Computed values

We ran DFT-r2SCAN on SmPdIn (P-62m, hexagonal) and found that its volume is 22.6 Å³/atom.
We ran r²SCAN+rVV10 on YPd3H (Pm-3m, cubic) and found that its volume is 14.0 Å³/atom.
We ran rev-vdW-DF2 on Rb2CdF4 (I4/mmm) and found that its volume is 19.6 Å³/atom.
When AlVO4 (R-3, rhombohedral) is calculated with r²SCAN+rVV10, the volume is 11.7 Å³/atom.
When KCdP (P4/nmm) is calculated with DFT-r2SCAN, the volume is 25.8 Å³/atom.
We ran r²SCAN+rVV10 on AcBeGe (P63/mmc, hexagonal) and found that its volume is 22.7 Å³/atom.
We ran DFT-PBE on AlB2-type ScB2 (P6/mmm) and found that its volume is 10.0 Å³/atom. When ScB2 (P6/mmm) is measured, the volume is 10.08 Å³/atom (diffraction).
When ThOsGe2 (Immm, orthorhombic) is calculated with DFT-r2SCAN, the volume is 20.1 Å³/atom.
We ran DFT-r2SCAN on ScGa3N4 (Pmn21) and found that its volume is 12.1 Å³/atom.
When BaAcAl6H (Pm, monoclinic) is calculated with DFT-r2SCAN, the volume is 22.3 Å³/atom.
We ran r²SCAN+rVV10 on BiRu2Mo4Se8 (P-1, triclinic) and found that its volume is 20.7 Å³/atom.
When Heusler Ni2MnSb (Fm-3m) is calculated with DFT-r2SCAN, the volume is 13.7 Å³/atom. Experimentally, it has a volume of 13.50 Å³/atom (diffraction).
When Lu2Ru (I4/mcm) is calculated with DFT-PBE, the volume is 22.8 Å³/atom.
We ran DFT-r2SCAN on CaPdH2 (P4/mmm, tetragonal) and found that its volume is 12.0 Å³/atom.
We ran r²SCAN+rVV10 on YSeCl (Pmmn, orthorhombic) and found that its volume is 28.5 Å³/atom.
When ZnB2O4 (I-4, tetragonal) is calculated with DFT-r2SCAN, the volume is 8.3 Å³/atom.
When BeAu2I4 (I41/a) is calculated with r²SCAN+rVV10, the volume is 34.9 Å³/atom.
When Y2Te3 (Fddd, orthorhombic) is calculated with r²SCAN+rVV10, the volume is 34.6 Å³/atom.
When β-Li3TaO4 (C2/c) is calculated with r²SCAN+rVV10, the volume is 9.2 Å³/atom. Measurements on it find a volume of 9.43 Å³/atom (293 K, diffraction).
When Sc2O2S (P63/mmc, hexagonal) is calculated with DFT-r2SCAN, the volume is 13.5 Å³/atom. When it is measured, the volume is 13.43 Å³/atom (diffraction).
We ran r²SCAN+rVV10 on PtIrCl8 (C222, orthorhombic) and found that its volume is 23.7 Å³/atom.
When ZrGeSi (Cmcm, orthorhombic) is calculated with DFT-r2SCAN, the volume is 17.5 Å³/atom.
When MgPd2Sb (Fm-3m) is calculated with DFT-r2SCAN, the volume is 17.1 Å³/atom.
When TiGa2 (I41/amd, tetragonal) is calculated with DFT-r2SCAN, the volume is 15.4 Å³/atom.